V6Na3N11 in P4bm, +3.6% biaxial strain in the (100) plane, other dimensions held; DFT (PBEsol); directionally averaged hole effective mass (harmonic mean): 1.962 m_0; strain-induced change in total energy: 14.18 meV/atom; mean in-plane stress σ_∥ (positive = tensile): 4.506 GPa
lead zirconate titanate 50/50 (Pb2ZrTiO6) in P4/mmm; revTPSS; directionally averaged hole effective mass (harmonic mean): 0.414 m_0
Ba2AlTaO6 in Fm-3m; DFT (PBE) (remark: doubtful); directionally averaged hole effective mass (harmonic mean): 1.273 m_0
CrI2 in P21, +3% biaxial strain in the (010) plane; SCAN (remark: doubtful); directionally averaged hole effective mass (harmonic mean): 2.168 m_0
Mo3WO12 in Pm; rev-vdW-DF2; directionally averaged hole effective mass (harmonic mean): 1.739 m_0
K3TaNb2O9 in P4mm, +3% shear strain between [110] and [001]; DFT (PBEsol) (remark: doubtful: the cells may differ in a second way, such as a distortion that only some of them made, so their differences needn't come from the stated change); directionally averaged hole effective mass (harmonic mean): 1.633 m_0; strain-induced change in total energy: 2.031 meV/atom
cubic perovskite strontium hafnium sulfide; DFT (PBEsol); directionally averaged hole effective mass (harmonic mean): 0.569 m_0; Hill-averaged shear modulus G_H: 40.30 GPa; Hill-averaged Young's modulus: 104.0 GPa; single-crystal elastic constant C11: 172.0 GPa; single-crystal elastic constant C12: 37.58 GPa
Sn5S7Se3 in P3m1; r2SCAN+D3(BJ); directionally averaged hole effective mass (harmonic mean): 0.588 m_0
Zr2HfBa3O9 in Cmmm; DFT (PBE) (remark: doubtful); directionally averaged hole effective mass (harmonic mean): 1.190 m_0
Sn2SSe in Pmn21; DFT-LDA; directionally averaged hole effective mass (harmonic mean): 0.317 m_0
ZnMgGe2O6 in R3; DFT (PBE); directionally averaged hole effective mass (harmonic mean): 2.253 m_0
PbFCl in P63/mmc, +0.5% uniaxial strain along [0001]; DFT (PBEsol); directionally averaged hole effective mass (harmonic mean): 0.802 m_0; strain-induced change in total energy: -0.001 meV/atom; σ_uniaxial (tensile > 0): 0.167 GPa
2H-WS2 in P63/mmc, -1.5% biaxial strain in the (0001) plane; rVV10; directionally averaged hole effective mass (harmonic mean): 0.743 m_0; strain-induced change in total energy: 7.386 meV/atom; mean in-plane stress σ_∥ (positive = tensile): -4.342 GPa; vs measured: WS2 (single layer, P63/mmc): hole mass 0.39 m_e (monolayer, film, 300 K, parabolic fit of ARPES bands)
h-tungstia in P6/mmm, at 6 GPa; r2SCAN meta-GGA; directionally averaged hole effective mass (harmonic mean): 1.839 m_0
Ga2AsP in Cm, -2% uniaxial strain along [001]; revPBE+D3; directionally averaged hole effective mass (harmonic mean): 0.238 m_0
BaPbHf2O6 in P4/mmm, -0.8% biaxial strain in the (001) plane; DFT (PBEsol) (remark: doubtful); directionally averaged hole effective mass (harmonic mean): 1.488 m_0